Within DFT (r2SCAN), YCu3O3 in Pccn is found to have a crystal density of 5.74 g/cm3, a signed distance to the hull of all other phases (positive above) of 43 meV atom⁻¹ and an E_coh per atom of 5.14 eV per atom.

Fe₃CuO₆ in Ia-3 was studied in hybrid DFT (HSE06), where its net magnetization equals 0.00 μB/atom.

Within DFT (r2SCAN), the (0 0 1) facet of NbTi₂Na₂Te₅ in Pmm2 is found to have a surface energy of 0.47 J m-2.

Ni₂O₅P in I4₁/amd was studied in r2SCAN+U, where its crystal density equals 4.54 g/cm3, its signed distance to the hull of all other phases (positive above) equals 33 meV atom⁻¹ and its total density of states (TDOS) at EF equals 0.20 per eV per atom.

LiCrB2O5(OH) in P-1 was studied in r2SCAN+U, where its volume equals 7.5 Å^3/atom.

1T-vanadium(IV) selenide was studied in r2SCAN+rVV10 (remark: the magnetic order is undecided), where its net magnetization equals 0.36 μB/atom.

Within DFT (r2SCAN), the (0001) surface of Ti2Mn3Al in P63/mmc is found to have a WF of 3.75 eV.

Within DFT (r2SCAN), AlSc₂La₃O₉ in P-3c1 is found to have a crystal density of 6.02 g/cm3, a signed distance to the hull of all other phases (positive above) of 31 meV atom⁻¹ and an E_coh per atom of 6.99 eV per atom.

tellurium(VI) oxide in R-3c was studied in the RPA on formation and cohesion (on r2SCAN's orbitals), where its RPA formation energy equals -0.97 eV per atom and its cohesive energy in the random-phase approximation equals 3.37 eV per atom. In experiments on it, the formation enthalpy is -352 kJ/mol.

Within DFT (r2SCAN), Ru₃Ba₄O₁₂ in R-3m is found to have a shear modulus G of 54 GPa and a Young's modulus E of 140 GPa.

Within r2SCAN+rVV10, YSe₂F in P2₁ is found to have a volume of 22.9 Å^3/atom.

Ta₂Te₅ in P6₃/mmc was studied in r2SCAN+rVV10, where its volume equals 28.8 Å^3/atom.

GaFeMg in I4/mmm was studied in DFT (r2SCAN), where its formation energy from the elements equals 0.08 eV per atom.

Within r2SCAN+rVV10, iron ditelluride in Pnma is found to have a volume of 21.5 Å^3/atom. When FeTe2 (Pnnm) is measured, the volume is 21.44 Å³/atom (diffraction).

Within r2SCAN+rVV10, Bi2SiTe5 in P1 is found to have a crystal density of 6.60 g/cm3, a signed distance to the hull of all other phases (positive above) of 18 meV atom⁻¹ and an E_coh per atom of 3.01 eV per atom.

Within r2SCAN+U, LuCu3O4 in Pm-3n is found to have a formation energy from the elements of -1.62 eV per atom.